Computed values

silver sulphite [P2₁/c], bismuth-on-sulfur substitution, on 1 of 8 sublattice sites | SCAN+rVV10 | calculated widest gap near the Fermi level: 2.022 eV | calculated gap between filled and empty levels: 0.111 eV; vs observed: undoped Ag2SO3 (P21/c): optical gap 3.31 eV (powder, UV-vis diffuse reflectance)
PdGeS3 [C2/m], Pt substituting for Pd, 25% Pt | optB88-vdW | calculated widest gap near the Fermi level: 1.066 eV | calculated gap between filled and empty levels: 1.066 eV
magnesium orthosilicate [Cmc2₁] | HSE06 | calculated widest gap near the Fermi level: 6.793 eV | calculated gap between filled and empty levels: 6.793 eV; vs observed: Mg2SiO4 (forsterite, Pnma): band gap 7.8 eV
aluminum nitride [F-43m], ruthenium-on-aluminum substitution, with 6.25% ruthenium | HSE06 (remark: doubtful) | calculated widest gap near the Fermi level: 1.998 eV | net spin moment of the cell: 0.251 μB | largest spin moment on one atom: 0.118 μB; vs observed: undoped AlN (zincblende, F-43m): band gap 5.34 eV
KBa₂O₆I [R-3], cesium-on-potassium substitution, on 1 of 4 sublattice sites | GW (G0W0 from r2SCAN) | calculated widest gap near the Fermi level: 5.309 eV | calculated gap between filled and empty levels: 5.309 eV
Sc₂InAlN₄ [R3m] | HSE06 | calculated widest gap near the Fermi level: 2.065 eV | calculated gap between filled and empty levels: 2.065 eV
ordered PbS₀.₇₅Se₀.₂₅ [P-1], neutral lead vacancy (next to 4 S and 2 Se), simulation box of 32 atoms | mBEEF | calculated widest gap near the Fermi level: 1.048 eV | calculated gap between filled and empty levels: 0.000 eV
Si7GeSn6 [Imm2] | HSE06 | calculated widest gap near the Fermi level: 0.344 eV | calculated gap between filled and empty levels: 0.344 eV
Ca₂Ga₂O₅ [Ima2] | LDA | calculated widest gap near the Fermi level: 2.315 eV | calculated gap between filled and empty levels: 2.315 eV
Cs3RbCu2P2 [Pm], neutral Cu-on-P antisite (10-fold site), 32-atom cell | DD-r2SCANH | calculated widest gap near the Fermi level: 1.252 eV | calculated gap between filled and empty levels: 1.252 eV
SrRu2O6 [P-31m], Fe substituting for Ru, 1 in 6 | HSE06 | calculated widest gap near the Fermi level: 1.835 eV | calculated gap between filled and empty levels: 1.835 eV | net spin moment of the cell: 0.000 μB | largest spin moment on one atom: 2.685 μB; vs observed: undoped SrRu2O6 (P-31m): band gap 0.4 eV (single crystal, 10 K, Ru L3 RIXS)
NaLa2IrO6 [P21/c], neutral O vacancy (site 3 of 3), 40-atom cell | HISS | calculated widest gap near the Fermi level: 1.397 eV | calculated gap between filled and empty levels: 1.314 eV | net spin moment of the cell: 6 μB | largest spin moment on one atom: 1.142 μB